Calculated properties

trigonal Mn2CaP2 (No. 164) / r2SCAN+rVV10 / atomic volume 19 Å³/atom
cubic YAgCs2Cl6 (No. 225) / DFT-PBEsol / atomic volume 30 Å³/atom
ZnCN2 (C2/c) / DFT (r2SCAN) / atomic volume 13 Å³/atom; vs experiment: ZnCN2 (I-42d): volume = 13.16 Å³/atom (293 K, diffraction)
triclinic Zr3Y2O9 (No. 1) / DFT (r2SCAN) / atomic volume 12 Å³/atom
tetragonal BeMo2 (No. 140) / DFT (r2SCAN) / atomic volume 13 Å³/atom
NaZrMnH6 (P3m1) / DFT (r2SCAN) / atomic volume 9 Å³/atom
jacutingaite (Pt2HgSe3) / DFT (r2SCAN) / atomic volume 22 Å³/atom; vs experiment: Pt2HgSe3 (C2/m): volume = 23.82 Å³/atom (diffraction)
trigonal PtZn2Te2I4 (No. 164) / vdW-DF3-opt2 / atomic volume 30 Å³/atom
tetragonal ordered BaZr0.5Ti0.5O3 (No. 99) / DFT (r2SCAN) / atomic volume 14 Å³/atom
LaMgPb (P-62m) / DFT (r2SCAN) / atomic volume 30 Å³/atom
triclinic ReVO6 (No. 1) / DFT (r2SCAN) / atomic volume 13 Å³/atom
tetragonal Zn5Sr2Si3 (No. 99) / DFT (r2SCAN) / atomic volume 19 Å³/atom
wurtzite-derived MgGeN2 / r2SCAN+rVV10 / atomic volume 12 Å³/atom
rhombohedral In2CdSe4 (No. 166) / HSE06+D3 / atomic volume 27 Å³/atom
hexagonal ThMgN2 (No. 194) / DFT (r2SCAN) / atomic volume 14 Å³/atom
trigonal PtTeSe (No. 156) / optB86b-vdW / atomic volume 23 Å³/atom
monoclinic TaO2F (No. 9) / r2SCAN+rVV10 / atomic volume 14 Å³/atom
cubic RuThNaH6 (No. 216) / DFT-PBEsol / atomic volume 10 Å³/atom
tetragonal Cd4Mg4Ba (No. 139) / r2SCAN+rVV10 / atomic volume 25 Å³/atom
monoclinic La2C2I (No. 12) / r2SCAN+rVV10 / atomic volume 24 Å³/atom
orthorhombic AuRbCs (No. 63) / DFT (r2SCAN) / atomic volume 63 Å³/atom
hexagonal CdBaGe (No. 187) / r2SCAN+rVV10 / atomic volume 30 Å³/atom; vs experiment: CdBaGe (P63/mmc): volume = 29.99 Å³/atom (diffraction)
PbF4 (R-3c) / r2SCAN+rVV10 / atomic volume 16 Å³/atom; vs experiment: PbF4 (I4/mmm): volume = 14.48 Å³/atom (diffraction)
Sc4OSe5 (C2/m) / r2SCAN+rVV10 / atomic volume 23 Å³/atom